Hg2U (#191) by LDA -> volume 21.2 A^3/atom; vs experimental value: volume = 23.00 Å³/atom (diffraction)
LaAuO3 (Pm-3m) by WC -> volume 14.1 A^3/atom; vs experimental value: LaAuO3 (Pbcm): volume = 15.02 Å³/atom (diffraction)
V8W (#139) by AM05 -> mean density of states in a window of roughly ±0.2 eV centred on EF 1.496 states/eV per atom
AgF4Pd (#12) by SCAN+rVV10 -> mean density of states in a window of roughly ±0.2 eV centred on EF 0.374 states/eV per atom
C28H30O2S2 (#2), at 4 GPa by r2SCAN+D3(BJ) (remark: doubtful: the cell isn't fully relaxed) -> effective mass of electrons 1.03 mₑ
Ag3Ga2InSe6 (#12) by r²SCAN -> lattice constant a 6.649 Å, b-axis lattice constant 11.55 Å, unit-cell edge length c 6.961 Å, density 6.905 g/cc, mean distance to the closest neighbouring atom 2.685 Å, lattice parameter β (conventional cell) 108.9 degrees
AuIr3Y4 (#123), at 3 GPa by GGA-PBEsol (remark: doubtful) -> mean density of states in a window of roughly ±0.2 eV centred on EF 0.426 states/eV per atom
CsNa2Cl3 (P-3m1) by LDA -> directional harmonic mean hole mass ⟨1/mh*⟩⁻¹ 1.096 mₑ, shear modulus (VRH average) 13.03 GPa, E_VRH 33.59 GPa, second-order elastic constant C11 38.41 GPa, second-order elastic constant C12 15.25 GPa
RbMnCl3 (P4/mbm), spins 120° spiral by LDA -> largest on-site spin moment 4.475 Bohr magnetons, energy difference ΔE with respect to the FM-initialised solution -59.03 meV per Mn atom; vs experimental value: RbMnCl3 (phase not stated): ordered moment = 4.2 μB (for Mn, 4.2 K, from (102) magnetic line, neutron diffraction)
hexagonal CW, -3% strain applied along the [11-20] axis by r²SCAN -> volume 10.2 A^3/atom; vs experimental value: unstrained CW (P-6m2): volume = 10.32 Å³/atom (diffraction)
Cu6V2S4TeSe3 (Cm), -0.5% biaxial strain in the (001) plane by r²SCAN -> lattice constant a 13.24 Å, b-axis lattice constant 7.934 Å, unit-cell edge length c 7.657 Å, density 4.848 g/cc, mean distance to the closest neighbouring atom 2.278 Å, min. Se–1NN distance 2.339 Å
CaO9Sn3Sr2 (#6) by GGA-PBEsol -> enthalpy of formation -2.32 eV atom⁻¹
CoHf3SSeTi3 (#174) by r2SCAN+SOC -> calculated band gap 0.00 eV
Ta2Fe3Co (R-3m), spins parallel by GGA-PBEsol (remark: doubtful) -> net spin moment 0.49 μ_B/atom
BeMg2SeTe2 (#44), biaxially strained by +2.4% in the (010) plane, cell otherwise fixed by PBEsol+SOC -> calculated band gap 1.61 eV
Cd2Ga2O5 (R3m), +5.4% shear strain between [0001] and [11-20] by PBEsol+D3(BJ) -> calculated band gap 0.00 eV
C17Fe5NiO16 (#2) by rVV10 -> enthalpy of formation -0.76 eV atom⁻¹
2H-Ge by r²SCAN -> bulk modulus 72 GPa; vs experimental value: Ge (Fd-3m): bulk modulus = 77.2 GPa (isothermal)
BaP10Si7 (#1) by r²SCAN -> volume 20.6 A^3/atom
Al4MgPd5 (#123), -2% biaxial strain parallel to (100) by GGA-PBEsol (remark: doubtful) -> E(ε) − E(0) 4.908 meV per atom
davemaoite (CaO3Si) (#221) by HSE06+BSE -> refractive index at λ = 589 nm from the Bethe–Salpeter equation 1.913; vs experimental value: CaO3Si (phase not stated): refractive index = 1.62
CdSe2Sn2Te (#139) by PET-OMat-S (machine-learned potential) -> shear modulus (VRH average) 16.83 GPa, E_VRH 44.84 GPa, polycrystalline Poisson's ratio ν (Hill average) 0.332, polycrystalline longitudinal sound velocity 3.279 km/s, vt (polycrystal) 1.645 km/s, θD^el 180.3 K
O15SrV10 (#64), +1% strain applied along the [010] axis by HSE (remark: doubtful) -> largest on-site spin moment 1.842 Bohr magnetons
CdSnS (P21/m) by r²SCAN -> mean density of states in a window of roughly ±0.2 eV centred on EF 0.251 states/eV per atom
Ge3SSe3Te2 (#156), -2.4% biaxial strain parallel to (0001) by HSE06+D3(BJ) -> calculated band gap 0.00 eV
CoHfNi4 (#216) by r²SCAN (remark: doubtful: it includes the strain energy of another functional's geometry) -> enthalpy of formation -0.31 eV atom⁻¹
Co3Ge (Pm-3m) by PET-OMat-S (machine-learned potential) -> polycrystalline longitudinal sound velocity 5.108 km/s, vt (polycrystal) 2.388 km/s, θD^el 356.1 K
Mn7Pt (#187) by GGA-PBEsol -> lowest q = 0 optical phonon frequency ν_opt (minus sign if imaginary) 110.9 cm⁻¹
C5Si3Ti2 (#119) by HSE -> calculated minimum direct band gap 1.130 eV
Eu2H6Zn (#164) by r²SCAN -> enthalpy of formation -0.47 eV atom⁻¹
AsGa5P2Sb2 (#119), keeping the In5P2AsSb2 lattice by GGA-PBEsol -> bulk modulus 19 GPa
GaPtSc2 (#123), keeping the Sc2CoGa lattice by MACE-MPA-0 (machine-learned potential) -> bulk modulus 148 GPa